According to r2SCAN+rVV10, ErLuCl₆ (C2) has an E_form of -2.65 eV per atom.
According to r2SCAN with spin-orbit coupling, ΔSCF scaled to measurement, Rb₂HfO₃ (Pnma) has a Bi³⁺ A-band absorption energy of 3.15 eV.
According to r²SCAN, the (11-21) surface of La2IrSi3 (P6/mmm) has an E_surf of 1.33 J/m².
At the r²SCAN level, Li₄MoO₅ (P1̄) shows an E_form of -2.29 eV per atom.
At the r2SCAN+rVV10 level, Li₂BaGeS₄ (I4̄2m) shows a calculated energy band gap of 2.52 eV. In the lab, Li2BaGeS4 (I-42m) shows a band gap of 3.66 eV (powder).
According to HSE (33% exact exchange), a sample of SnSe grown at 290 °C (anion share 1) with 10^18.63 Na and 10^19.4 Pb dopant atoms per cubic centimeter has an acceptor ionisation energy of 0.00300 eV.
At the r2SCAN+rVV10, against HSE06's band edges level, interstitial H in Er2Se2S (Immm) (remark: 4f levels left out) shows a deepest defect level measured from the nearest band edge of 0.16 eV, a position of the defect's donor level below E_CBM of 0.16 eV and an acceptor level of interstitial hydrogen above the valence-band maximum of 1.53 eV.
According to DD-r2SCANH with spin-orbit coupling, CuAsO₄ (C2/c) has a calculated energy band gap of 3.23 eV.